{"compound": "LiAlSi2O6", "space_group": "C222", "system": "Hg substituting for Al, 1 in 4", "method": "DFT-HSE06", "lattice constant a [Å]": 5.273, "lattice constant b [Å]": 9.365, "lattice constant c [Å]": 5.368, "mean distance from the doped site to its 4 nearest neighbours [Å]": 2.131, "change in volume per atom [%]": 1.762}
{"compound": "HgZnSeTe", "space_group": "R3m, rhombohedral", "method": "DFT-r2SCAN", "lattice constant a [Å]": 4.347, "lattice constant c [Å]": 42.52}
{"compound": "Sr2IrPt3Al4", "space_group": "C222, orthorhombic", "system": "point defect Fe_{Pt} (4-fold site), 1 of 9 replaced", "method": "DFT-r2SCAN", "lattice constant a [Å]": 6.100, "lattice constant b [Å]": 6.142, "lattice constant c [Å]": 10.37, "mean distance from the doped site to its 4 nearest neighbours [Å]": 2.489, "change in volume per atom [%]": 0.197}
{"compound": "TaIr", "space_group": "Pmma, orthorhombic", "system": "point defect Hf_{Ta} (site 1 of 2), 1 of 12 replaced", "method": "DFT-r2SCAN", "lattice constant a [Å]": 13.80, "lattice constant b [Å]": 2.877, "lattice constant c [Å]": 4.827, "mean distance from the doped site to its 12 nearest neighbours [Å]": 2.854, "change in volume per atom [%]": 0.696}
{"compound": "YTi2Pd9", "space_group": "P4/mmm, tetragonal", "system": "point defect Cu_{Pd} (site 4 of 4), 1 of 18 replaced", "method": "DFT-r2SCAN", "lattice constant a [Å]": 3.949, "lattice constant c [Å]": 11.87, "mean distance from the doped site to its 12 nearest neighbours [Å]": 2.796, "change in volume per atom [%]": -0.693}
{"compound": "ZrSiC2", "space_group": "P3m1", "system": "In substituting for Zr, 1 in 9", "method": "DFT-r2SCAN", "lattice constant a [Å]": 3.334, "lattice constant c [Å]": 5.530, "mean distance from the doped site to its 4 nearest neighbours [Å]": 2.196, "change in volume per atom [%]": -0.380}
{"compound": "Pd2B", "space_group": "Pnnm, orthorhombic", "method": "DFT-r2SCAN", "lattice constant a [Å]": 4.698, "lattice constant b [Å]": 5.146, "lattice constant c [Å]": 3.148, "density [g/cm³]": 9.758, "mean distance to the nearest neighbour [Å]": 2.110, "shortest distance between two atoms [Å]": 2.110, "lab value": "a = 4.692, b = 5.127, c = 3.11 Å (diffraction, on the paper's own axes), density 9.93 g/cm³ (orthorhombic, theoretical density from lattice)"}
{"compound": "TaNbFe2B2", "space_group": "Amm2, orthorhombic", "system": "point defect Ga_{B} (site 1 of 2), 1 of 10 replaced", "method": "DFT-r2SCAN", "lattice constant a [Å]": 3.119, "lattice constant b [Å]": 3.259, "lattice constant c [Å]": 14.02, "mean distance from the doped site to its 2 nearest neighbours [Å]": 2.057, "change in volume per atom [%]": 3.308}
{"compound": "Ag7Cu", "space_group": "Fm-3m", "system": "Au substituting for Cu, 1 in 4", "method": "DFT-PBEsol", "lattice constant a [Å]": 8.039, "mean distance from the doped site to its 12 nearest neighbours [Å]": 2.886, "change in volume per atom [%]": 0.934}
{"compound": "Heusler alloy TiRu2Ge", "method": "DFT-r2SCAN", "lattice constant a [Å]": 6.045, "density [g/cm³]": 9.699, "mean distance to the nearest neighbour [Å]": 2.618, "mean distance from Ge to its 8 nearest neighbours [Å]": 2.618, "lab value": "a = 6.034 Å (polycrystal, 300 K, powder X-ray diffraction)"}
{"compound": "CsRbAgSb", "space_group": "P2_1/m, monoclinic", "system": "point defect Ra_{Rb}, 1 of 8 replaced", "method": "DFT-r2SCAN", "lattice constant a [Å]": 6.670, "lattice constant b [Å]": 6.639, "lattice constant c [Å]": 7.578, "mean distance from the doped site to its 15 nearest neighbours [Å]": 4.175, "change in volume per atom [%]": 0.032}
{"compound": "pyrite-type SiN2", "system": "point defect Ru_{Si}, Ru doping level: 6.25%", "method": "DFT-r2SCAN", "lattice constant a [Å]": 4.470, "mean distance from the doped site to its 6 nearest neighbours [Å]": 2.005, "change in volume per atom [%]": 2.063}